DFT results

GGA-PBEsol gives tetragonal zircon BiO4V (remark: without LO-TO splitting) a highest zone-center phonon frequency of 861 cm-1. In experiments on it, the highest zone-centre phonon is 858 cm⁻¹ (Raman).
GGA-PBEsol predicts that Cs2Ga2SeTe3 (space group C2) (remark: without LO-TO splitting) has a highest zone-center phonon frequency of 228 cm-1.
MACE-MPA-0 (machine-learned potential) predicts that CdHg2Te5Zn2 (space group I-4m2) (remark: without LO-TO splitting) has a highest zone-center phonon frequency of 162 cm-1.
r²SCAN predicts that CdPb2S2Se (space group Cm) (remark: without LO-TO splitting) has a highest zone-center phonon frequency of 260 cm-1.